Calculations on cobalt(III) chloride (No. 162) with HISS yield a calculated band gap of 3.96 eV.

Calculations on the (010) surface of CaP4 (P21/c) (7.7 Å film) with BLYP yield a calculated band gap of 0.86 eV.

With mBJ, we obtain for Mg2GeO4 (Fd-3m) a calculated band gap of 5.50 eV. Measurements on Mg2GeO4 (spinel, Fd-3m) find an optical gap of 5.1 eV (film, spectroscopic ellipsometry).

With HISS+SOC, we obtain for the (100) surface of Pd2Al (Pnma) (10.8 Å film) a calculated band gap of 0.00 eV.

Calculations on Pd<sub>2</sub>Ga<sub>2</sub>Al (No. 164) with HSE06 yield a calculated band gap of 0.00 eV.

With HSE06, we obtain for the HfTiAuCu(110) surface (No. 99) (film thickness 6.9 Å) a calculated band gap of 0.00 eV.

Calculations on the NaCrSe<sub>2</sub>(11-20) surface (No. 160) (film thickness 5.6 Å) with PBEsol+DMFT yield a calculated band gap of 0.00 eV.

With HSE06+D3, we obtain for Al2SnIBr5 (P1) a calculated band gap of 3.14 eV.

Calculations on a (11-20) film of SrAgCu (thickness ≈ 11 Å, Cd substituted for the outermost Ag) with HSE06 yield a calculated band gap of 0.00 eV.

Calculations on Mo2NbVSe8 (Pmm2) with BEEF-vdW yield a calculated band gap of 0.00 eV.

Calculations on the (010) surface of CuCd2InSe4 (Cm) (10.5 Å film) with vdW-DF2 yield a calculated band gap of 0.39 eV. Experimentally, bulk CuCd2InSe4 (alloy, F-43m) has a band gap of 1.05 eV.

With HSEsol, we obtain for the Fr<sub>2</sub>ScInCl<sub>6</sub>(110) surface (No. 225) (film thickness 7.7 Å) a calculated band gap of 4.60 eV.

With PBEsol, we obtain for ScRu2Ga2 (P4/mbm) a calculated band gap of 0.00 eV.

With r2SCAN+D3(BJ), we obtain for a sheet of ordered Hf<sub>0.4</sub>Zr<sub>0.4</sub>Ti<sub>0.2</sub>Se<sub>2</sub> (No. 8) (2-layer) a calculated band gap of 0.43 eV.

With HISS, we obtain for the (110) surface of Bi3InTe6 (Cmc21) (9.6 Å film) a calculated band gap of 1.59 eV.

Calculations on BaEuCu2Ga4 (Amm2) with HSE06 yield a calculated band gap of 0.00 eV.